compound, symmetry, system, functional, remark, result, observed
CuO, -, "2D sheet, cell parameters taken from SnO", PBEsol, doubtful; without LO-TO splitting, maximum zone-center phonon frequency (no LO-TO splitting) 634 1/cm, -
monoclinic HfO2, P2_1/c, -2% strain applied along the [010] axis, PBE, -, strain energy 3.759 meV atom⁻¹; tension-positive uniaxial stress -4.950 GPa, -
NaLiAl2O4, Pc, +1% biaxial strain in the (100) plane, HSE06@PBE, -, calculated electronic band gap 5.63 eV, -
rhombohedral Na2HfMoO6, R3, +1.5% axial strain along [1-100] at fixed cross-section, PBEsol, doubtful, hole effective mass (harmonic mean over directions) 2.889 m₀, -
rhombohedral ZnSn3S4, R-3m, -, PBE, -, volume per atom 22.8 Å³ per atom, -
orthorhombic CsSi, Cmcm, -, PBEsol, -, volume per atom 36.3 Å³ per atom, "CsSi (P-43n): volume = 38.53 Å³/atom (293 K, diffraction)"
Hf5S2Se8, P-3m1, P-3m1 order with 20% unlike pairs, PBE+D3(BJ), -, volume per atom 23.7 Å³ per atom, -
monoclinic YTaS4, C2/c, -, r2SCAN, -, me* 0.50 m₀, -
tetragonal ordered MnGa0.5Al0.5Ge, P4mm, -, PBE, doubtful: it includes the strain energy of another functional's geometry, heat of formation -0.12 eV atom⁻¹, -
monoclinic SnSi5Ge6, Cm, -, MACE-MPA-0 (machine-learned potential), -, frequency of the lowest Γ-point optical mode (negative values denote imaginary frequencies) 62.44 1/cm, -
ThB2C, R-3m, -, r2SCAN+SOC, -, calculated electronic band gap 0.00 eV, -
WMoS4, -, sheet, revPBE, -, VBM depth below vacuum 5.72 eV, -
hexagonal HfN, P6_3mc, -, PBE, -, heat of formation -1.28 eV atom⁻¹, HfN (Fm-3m): formation enthalpy = -369.3 kJ/mol (298 K)
cubic NiSi2, Fm-3m, "(001) biaxial strain, ε = +3%", GFN1-xTB (tight binding), -, "strain energy 1.300 meV atom⁻¹; average in-plane normal stress (+ tensile, − compressive) 0.892 GPa", -
trigonal ZrTaAlC, P-3m1, -, r2SCAN, doubtful: it includes the strain energy of another functional's geometry, heat of formation -0.66 eV atom⁻¹, -
tetragonal ordered Hf0.5Ti0.5RuO4, P4mm, -, optB88-vdW, doubtful, me* 1.93 m₀, -
orthorhombic Co3NiSi8, Pmmm, -, PBEsol, -, unit-cell parameter a 3.761 Å; unit-cell edge length b 5.324 Å; lattice parameter c 7.530 Å; ρ 5.068 g/cm^3; nearest-neighbor distance averaged over all atoms 2.293 Å, -
Au4AgIn2Sn, Pmm2, -, PBE, -, volume per atom 21.5 Å³ per atom, -
SnGeN2, Ima2, "+1.5% biaxial strain in the (001) plane, other dimensions held", HSE06@PBE, -, calculated electronic band gap 1.25 eV, -
8H-ZnS, P6_3mc, -, HSE06@PBE, -, calculated minimum direct energy gap 3.153 eV, band gap = 3.83 eV (8H)
rhombohedral GaLuO3, R3, -, r2SCANh, -, calculated electronic band gap 4.67 eV, -
tetragonal GdNbO4, I4_1/amd, -, r2SCAN, -, magnetic moment 1.17 μB per atom, -
rhombohedral ordered Ga0.5In1.5O3, R3, cell parameters taken from ScIn3O6, WC, -, hole effective mass (harmonic mean over directions) 1.642 m₀, -
Cr3Ga, Pm-3n, -, PBE, -, N(E) within ~0.2 eV of EF 0.657 states/eV per atom, -